DFT results

When Fe_Mn in a sheet of Mn₂CoO₆ (1 in 8) is calculated with HSE06 hybrid DFT (remark: doubtful: the cell may not be fully relaxed), the theoretical largest spacing between adjacent energy levels near the Fermi level is 2.151 eV and the theoretical energy of the lowest unoccupied state relative to the highest occupied state is 2.151 eV. When neutral V_Se (site 3 of 3) in monoclinic Sb₄SSe₃Te₂ [Cm, monoclinic] (30-atom cell) is calculated with HSE06+D3 (remark: doubtful: the cells may differ in a second way, such as a distortion that only some of them made, so their differences needn't come from the stated change), the theoretical largest spacing between adjacent energy levels near the Fermi level is 0.525 eV and the theoretical energy of the lowest unoccupied state relative to the highest occupied state is 0.525 eV. We ran r2SCAN meta-GGA on P_O (5-fold site) in monoclinic Li₃TaO₄ [P2/c, monoclinic] (1 in 16) (remark: doubtful) and found that its theoretical largest spacing between adjacent energy levels near the Fermi level is 1.591 eV. In the lab, undoped Li3TaO4 (alloy, Fm-3m) shows a band gap of 4.65 eV. When alpha-ZnSO₄ is calculated with evGW0@r²SCAN, the theoretical largest spacing between adjacent energy levels near the Fermi level is 7.697 eV and the theoretical energy of the lowest unoccupied state relative to the highest occupied state is 7.697 eV. When trigonal Ge₆SSe₄Te [P3m1, trigonal] is calculated with LAK, the theoretical largest spacing between adjacent energy levels near the Fermi level is 0.420 eV and the theoretical energy of the lowest unoccupied state relative to the highest occupied state is 0.420 eV. When neutral V_Mn in rhombohedral CoMnO₃ [R3̄, rhombohedral] (40-atom cell) is calculated with r2SCAN meta-GGA, the theoretical largest spacing between adjacent energy levels near the Fermi level is 0.228 eV and the theoretical energy of the lowest unoccupied state relative to the highest occupied state is 0.000 eV. We ran r²SCAN-L on Li2BF5 [I41/amd] and found that its theoretical largest spacing between adjacent energy levels near the Fermi level is 8.109 eV and its theoretical energy of the lowest unoccupied state relative to the highest occupied state is 8.109 eV. When a 2D sheet of ScBr₃ is calculated with sX-LDA, the theoretical largest spacing between adjacent energy levels near the Fermi level is 4.322 eV and the theoretical energy of the lowest unoccupied state relative to the highest occupied state is 4.322 eV. We ran HSE06 hybrid DFT on rhombohedral NaTl₂BiI₆ [R3, rhombohedral] and found that its theoretical largest spacing between adjacent energy levels near the Fermi level is 3.072 eV and its theoretical energy of the lowest unoccupied state relative to the highest occupied state is 3.072 eV. When orthorhombic Tl₂Pd₃Se₄ [Fmmm, orthorhombic] is calculated with HSE06 hybrid DFT, the theoretical largest spacing between adjacent energy levels near the Fermi level is 0.834 eV and the theoretical energy of the lowest unoccupied state relative to the highest occupied state is 0.834 eV. When neutral V_Ag (site 1 of 2) in monoclinic Ag₂SiTe₃ [P2₁/c, monoclinic] (24-atom cell) is calculated with WC, the theoretical largest spacing between adjacent energy levels near the Fermi level is 0.402 eV and the theoretical energy of the lowest unoccupied state relative to the highest occupied state is 0.000 eV. When neutral As_P (site 1 of 2) in triclinic Al₇P₄As₃ [P1, triclinic] (28-atom cell) is calculated with SCAN+rVV10, the theoretical largest spacing between adjacent energy levels near the Fermi level is 1.731 eV and the theoretical energy of the lowest unoccupied state relative to the highest occupied state is 1.731 eV. We ran HSE06+D3(BJ) on Sb_S in orthorhombic MoSTe [Pnma, orthorhombic] (1 in 8) and found that its theoretical largest spacing between adjacent energy levels near the Fermi level is 0.968 eV and its theoretical energy of the lowest unoccupied state relative to the highest occupied state is 0.000 eV. When Ga_Al in ZnAl₂O₄ spinel (1 in 16) is calculated with HSE06 hybrid DFT, the theoretical largest spacing between adjacent energy levels near the Fermi level is 5.854 eV and the theoretical energy of the lowest unoccupied state relative to the highest occupied state is 5.854 eV. When Zn_Ag in tetragonal AgAlSiSe₄ [I4̄, tetragonal] (1 in 5) is calculated with HSE06 hybrid DFT, the theoretical largest spacing between adjacent energy levels near the Fermi level is 2.515 eV and the theoretical energy of the lowest unoccupied state relative to the highest occupied state is 0.000 eV. We ran DSH on Bi_Pb in rhombohedral CsPbBr₃ [R3̄c, rhombohedral] (1 in 6) and found that its theoretical largest spacing between adjacent energy levels near the Fermi level is 2.261 eV and its theoretical energy of the lowest unoccupied state relative to the highest occupied state is 0.000 eV.